Q: What does DFT (PBEsol) give for Sr4Zn3Ga intermetallic (#25)?
A: The E_form is -0.22 eV/atom.

Q: What does DFT (r2SCAN) give for Ta4Cr2C3 (P3m1)?
A: The lattice parameter along the a axis is 3.043 Å, the length of lattice vector c is 14.00 Å, the ρ_calc is 12.77 g cm⁻³ and the average nearest-neighbor distance ⟨dNN⟩ is 2.096 Å.

Q: What does DFT (r2SCAN) give for NiPd2CuSn4 intermetallic (#12) (ε_[001] = +2.4%, uniaxial)?
A: The density of states within about 0.2 eV of the Fermi energy is 0.452 states/eV per atom, the elastic strain energy is 2.181 meV per atom and the uniaxial tensile stress (negative in compression) is 1.472 GPa.

Task: estimate the DFT (r2SCAN) result for scheelite-type CaMoO4 (#88) (+2.25% shear deformation between [110] and [001]).
Answer: computed Eg (direct) 3.771 eV
When unstrained CaMoO4 (I41/a) is measured, the band gap is 3.87 eV (powder, optical band gap).

Task: estimate the MS0 result for SrCuPb intermetallic (#194) (remark: doubtful: it relaxed to a cell whose proportions differ from the given one's by over 8%).
Answer: atomic volume 27.8 Å3/atom

Task: estimate the DFT (PBEsol) result for CaAg2 intermetallic (#74) (biaxially strained by +2% in the (001) plane) (remark: doubtful: the k-mesh, or the interpolation on it, may be too coarse).
Answer: density of states within about 0.2 eV of the Fermi energy 0.390 states/eV per atom

Q: What does DFT (PBEsol) give for Ni4PtAl3 intermetallic (#123)?
A: The density of states within about 0.2 eV of the Fermi energy is 0.434 states/eV per atom.

Task: estimate the DFT (LDA) result for PdTl2F6 (palladium thallium fluoride) (#164).
Answer: effective mass of electrons 2.18 m_0